Simulation summary

At the PBE+D3 level, the neutral In vacancy (next to 1 As and 3 Sb) in trigonal In3NAsSb [P3m1, trigonal] (24-atom host supercell, chemical potentials taken from the elemental phases) (remark: doubtful: it includes the strain energy of another functional's geometry) shows a formation energy of 0.87 eV.

At the PET-OMat-S (machine-learned potential) level, B incorporated on the C sublattice (next to 2 Hf and 4 Ta) in rhombohedral HfTa3C4 [R-3m, rhombohedral] (+3% biaxial strain in the (111) plane, 1/16 doping) shows a substitution energy E_sub of 0.15 eV.

At the r2SCAN level, A15 Ta3Au shows a longitudinal sound velocity vl (polycrystalline) of 4.302 km/s, an isotropic aggregate VS of 2.130 km/s and a Debye temperature derived from elastic moduli of 273.1 K.

According to PBEsol, Se [Cmmm] has a theoretical band-gap energy of 0.00 eV. As measured, Se (P3121) has a band gap of 1.74 eV.

According to PBEsol, cubic Mo3Ni [Pm-3m, cubic] has a volume per atom of 14.0 Å^3/atom.

According to revPBE+D3, the (100) surface of GaIn2PAs2 [I-4m2] (4.2 Å film) has a theoretical smallest direct gap of 1.377 eV.

At the r2SCAN level, the (100) surface of Ru2GeSi [P21] (14.3 Å film) (remark: doubtful: it includes the strain energy of another functional's geometry) shows an E_surf of 1.92 J/m^2.

According to r2SCAN, orthorhombic ZrSnSiGeO8 [Pmmm, orthorhombic] has a CBM effective mass of 0.39 m0.

According to PBE, a 2D slab of monoclinic NiPtO4 [P2/m, monoclinic] (layer count 1) (remark: doubtful: it includes the strain energy of another functional's geometry) has a formation energy of -0.56 eV per atom.

At the PBEsol level, HfZr4N5 [I4/m] shows a D(E) averaged from about 0.4 eV below to about 0.4 eV above EF of 0.324 states/eV per atom.

At the PBEsol level, orthorhombic AgAuO [Cmme, orthorhombic] shows a lattice constant a of 6.347 Å, a unit cell dimension b of 7.654 Å and a c lattice constant of 4.236 Å.

According to PBE, Si incorporated on the As sublattice (5-fold site) in CaBe2Ge2-type LaNi2As2 (x_Si = 12.5%) has a lattice constant a of 4.258 Å, a c lattice constant of 9.509 Å, a mean dopant-site bond length (CN = 5) of 2.352 Å and a change in cell volume per atom of -0.447 %.

At the PBEsol level, the (010) surface of ZrTiSi4 [P21/m] (3.6 Å film) shows a D(E) averaged from about 0.2 eV below to about 0.2 eV above EF of 0.517 states/eV per atom.

At the PBEsol level, orthorhombic Ti2NbCN2 [Immm, orthorhombic] shows a volume per atom of 9.9 Å^3/atom.

At the SevenNet-l3i5 (machine-learned potential) level, monoclinic ScInAlGaO6 [Cm, monoclinic] shows an isotropic aggregate VS of 3.619 km/s and a Debye temperature derived from elastic moduli of 523.4 K.

At the optB88-vdW level, orthorhombic TiW (010) [Cmmm, orthorhombic] (film thickness 13.7 Å) shows a theoretical band-gap energy of 0.00 eV.

At the PBEsol level, monoclinic MgSiO3 (magnesium metasilicate) [C2/m, monoclinic] shows a lattice constant a of 10.69 Å, a unit cell dimension b of 2.801 Å, a c lattice constant of 6.327 Å, a density of 3.639 g/cm^3, a mean nearest-neighbor separation of 1.778 Å and a lattice angle β of the conventional cell of 104.7 deg. In experiments on MgSiO3 (pyroxene), the density is 3.21 g/cm³ (298 K, magnesium end-member).

At the MACE-MPA-0 (machine-learned potential) level, TiAlO3 [R3c] shows an isotropic shear modulus μ (Hill approximation) of 81.18 GPa, a modulus of elasticity (Hill average) of 214.2 GPa, a highest Γ-point phonon frequency of the simulation cell of 678.2 cm^-1, a ΔE_mix vs. R-3c Al2O3 and R-3c Ti2O3 of 116.2 meV/atom, a Poisson's ratio from the Hill-averaged bulk and shear moduli of 0.319 and a longitudinal sound velocity vl (polycrystalline) of 8.488 km/s.

According to GFN1-xTB (tight binding), Mg incorporated on the Si sublattice (site 2 of 3) in tetragonal GeSi5 [I-4m2, tetragonal] (1 out of 25) (remark: doubtful) has a theoretical largest gap near EF of 0.284 eV.

According to PBEsol, C incorporated on the N sublattice in orthorhombic Hf3AlN [Cmcm, orthorhombic] (1 out of 6) has a lattice constant a of 3.285 Å, a unit cell dimension b of 11.31 Å, a c lattice constant of 8.840 Å, a mean dopant-site bond length (CN = 6) of 2.244 Å and a change in cell volume per atom of 0.669 %.

At the r2SCAN level, a neutral F vacancy in perovskite KMgF3 [Pm-3m] (40-atom cell) shows an average outward relaxation of the first-neighbor shell around the defect of 0.002 Å and a greatest distance moved by any host atom of 0.037 Å.

According to PBE+D3(BJ), Bi substituting for S (site 3 of 6) in PdZrWS6 [Cm] (1 in 18) has a lattice constant a of 11.58 Å, a unit cell dimension b of 3.247 Å, a c lattice constant of 9.788 Å, a mean dopant-site bond length (CN = 3) of 2.959 Å and a change in cell volume per atom of 1.617 %.

At the LDA level, a 2D slab of monoclinic ZrSnS2Se2 [Pm, monoclinic] (layer count 1) (remark: doubtful) shows a work function of 6.23 eV.

According to PBE, cubic Mn6AlGaC2 [Fm-3m, cubic] has a volume per atom of 11.1 Å^3/atom.

At the MACE-MPA-0+D3(BJ) (machine-learned potential) level, a (11-20) slab of rhombohedral ZnGeN2 (zinc germanium dinitride) [R3m, rhombohedral] (film thickness 6.4 Å) shows an E_surf of 1.44 J/m^2.

At the PBEsol level, Hg incorporated on the Sc sublattice in hexagonal TlScS2 [P63/mmc, hexagonal] (+1% biaxial strain in the (0001) plane, 1/8 doping) shows a substitution energy E_sub of 5.69 eV.

At the SCAN level, anatase-type zirconium(IV) oxide (001) [I41/amd, tetragonal] (film thickness 8.0 Å) shows a theoretical smallest direct gap of 3.911 eV. Measurements on bulk ZrO2 (monoclinic, P21/c) find a smallest direct gap of 5.3 eV (electron energy loss spectroscopy).

According to PET-OMat-S (machine-learned potential), orthorhombic HfTiZr3N5 [Imm2, orthorhombic] has an isotropic aggregate VS of 4.047 km/s and a Debye temperature derived from elastic moduli of 592.4 K.

At the PBE+D3(BJ) level, a 2D slab of monoclinic InGaSe2 [Cm, monoclinic] (2-layer stack) shows a CBM effective mass of 0.15 m0.

According to PBEsol, Zr substituting for Sc (site 3 of 3) in Sc3InGaN5 [Cm] (1 in 9) has a lattice constant a of 10.49 Å, a unit cell dimension b of 3.158 Å, a c lattice constant of 7.725 Å, a mean dopant-site bond length (CN = 6) of 2.216 Å and a change in cell volume per atom of 0.552 %.

At the r2SCAN level, a neutral Bi-on-Sb antisite in Y4Bi3Sb [Pm-3m] (32-atom cell) shows an average outward relaxation of the first-neighbor shell around the defect of 0.028 Å and a greatest distance moved by any host atom of 0.028 Å.

At the LDA (VWN) level, trigonal Sc2Ge2Se3S2 [P-3m1, trigonal] shows an orientationally averaged effective hole mass (harmonic average) of 0.714 m0.